DFT results

Compound  Symmetry  System  Method  Remark  Result  experiment
Ga3AsSb2  Imm2, orthorhombic  +5.4% shear strain between [010] and [001]  PBE0  -  computed E_g 1.1 eV  -
SnGe3O8  C2/m, monoclinic  -1% uniaxial strain along [001]  PBEsol  -  harmonic mean of the directional hole effective masses 1.295 m_0  -
MnFe3B4  Pm, monoclinic  +2% biaxial strain in the (001) plane, other dimensions held  PBE  -  density of states within about 0.2 eV of the Fermi energy 0.629 states/eV per atom; spin polarization ratio near the Fermi energy -63.70 %; largest local magnetic moment (spin contribution) 1.737 Bohr magnetons  -
FeCoPtNi  Pmmm, orthorhombic  -  LDA  -  magnetization M 1.3 μB/atom  Fe0.25Co0.25Ni0.25Pt0.25 (alloy, Fm-3m): saturation moment per atom 1.456 μB (50 K, isothermal magnetization curve)
4H-zinc sulfide  -  -  PBEsol  -  CBM effective mass 0.17 m_0  ZnS (hexagonal (C6v)): electron mass 0.28 m_e (single crystal)
iridium ditelluride (IrTe2)  Pnnm, orthorhombic  -  PBE  -  frequency of the lowest Γ-point optical mode (negative values denote imaginary frequencies) 74.11 cm⁻¹  -
ScBAs2  P3m1, trigonal  -  PBEsol  -  enthalpy of formation -0.1 eV/atom  -
VBrCl  Cm, monoclinic  at 1.5 GPa  PBE+D3(BJ)  -  computed E_g 1.2 eV  -
RuCoNi  P2_1/m, monoclinic  -  PBEsol  -  shortest Co–neighbor distance in the first coordination shell 2.469 Å; longest center-to-vertex distance in the Co coordination polyhedron 2.558 Å  -
Cu2ZnSnS3Se  P1  +2.4% uniaxial strain along [010]  PBE0  -  computed E_g 1.8 eV  -
V2CrCSb  Cmcm, orthorhombic  -  PBE  -  magnetization M 0.0 μB/atom  -
SiSn  Pm-3m, cubic  at 2 GPa  LAK  -  density of states within about 0.2 eV of the Fermi energy 0.483 states/eV per atom; average Fermi velocity 15.69 10⁵ m/s; enthalpy relative to the I-4m2 phase 223.8 meV per atom  -
W6AlSiC4  P-6m2, hexagonal  -  r²SCAN  doubtful: it includes the strain energy of another functional's geometry  enthalpy of formation 0.2 eV/atom  -
CsLi3S2  P-3m1, trigonal  -  GW (G0W0 from LDA)  -  computed lowest direct bandgap 4.647 eV  -
CoNi3Si4  Pm, monoclinic  +3% biaxial strain in the (100) plane  PBEsol  -  lattice constant a 5.003 Å; unit cell dimension b 3.337 Å; unit-cell parameter c 5.794 Å; D_calc 5.963 g/cm³; mean nearest-neighbour (NN) spacing 2.272 Å; shortest Ni–neighbor distance in the first coordination shell 2.263 Å  -
Ca2PtZn  Amm2, orthorhombic  +1.6% uniaxial strain along [010]  PET-MAD-S 1.6 (machine-learned potential)  -  V/N 25 Å³ per atom  -